DFT results

elpasolite Cs2NaYBr6 was studied in RPBE, where its average volume per atom equals 40.7 Å3/atom. Experimentally, Cs2NaYBr6 (Fm-3m) has a volume of 36.12 Å³/atom (diffraction).
Within GGA-PBEsol, Ta2AsP (Imm2) (-3% biaxial strain in the (001) plane) is found to have an average volume per atom of 15.8 Å3/atom.
Within PET-OMAD-S (machine-learned potential), WMoN2 (Pmm2) (-1% biaxial strain in the (010) plane) is found to have an average volume per atom of 9.9 Å3/atom.
Ca2AlAsO6 (Fm-3m) (at 6 GPa) was studied in CHGNet 0.3.0 (machine-learned potential), where its average volume per atom equals 10.3 Å3/atom.
CaMg2N2 (P-3m1) was studied in GGA-PBE, where its average volume per atom equals 13.4 Å3/atom.
Zn2PBr (P3m1) was studied in PBE+D3(BJ), where its average volume per atom equals 23.5 Å3/atom.
RuTa2NbO8 (Cmmm) was studied in GGA-PBEsol, where its average volume per atom equals 11.4 Å3/atom.
Within GGA-PBE, CdZn5O6 (P3m1) is found to have an average volume per atom of 13.1 Å3/atom.
Within PET-MAD-S 1.6 (machine-learned potential), Cd2Sn2Se3S (I4/mmm) (at 1 GPa) is found to have an average volume per atom of 24.0 Å3/atom.
Within r²SCAN, In2PAs (P-4m2) is found to have an average volume per atom of 27.1 Å3/atom.
Within SevenNet-0 (machine-learned potential), NiCoAl2 (P4/mmm) is found to have an average volume per atom of 11.9 Å3/atom.
Within PET-OMat-S (machine-learned potential), CrB (Cmcm) is found to have an average volume per atom of 8.3 Å3/atom. Experimentally, it has a volume of 8.50 Å³/atom (diffraction).
Na (Im-3m) was studied in AM05, where its average volume per atom equals 37.2 Å3/atom. Experiment gives it a volume of 37.71 Å³/atom (5 K, diffraction).
Within r²SCAN, NbMoGe2Si2 (F222) (-0.75% uniaxial strain along [100]) is found to have an average volume per atom of 14.9 Å3/atom.
Within optB88-vdW, 1T-PtSe2 (P-3m1) (-2% uniaxial strain along [1-100]) (remark: doubtful: it relaxed to a cell whose proportions differ from the given one's by over 8%) is found to have an average volume per atom of 21.8 Å3/atom. As measured, unstrained PtSe2 (P-3m1) has a volume of 20.18 Å³/atom (diffraction).
Within r²SCAN, Pd3Co5Si8 (Cm) (+3% uniaxial strain along [100]) is found to have an average volume per atom of 12.8 Å3/atom.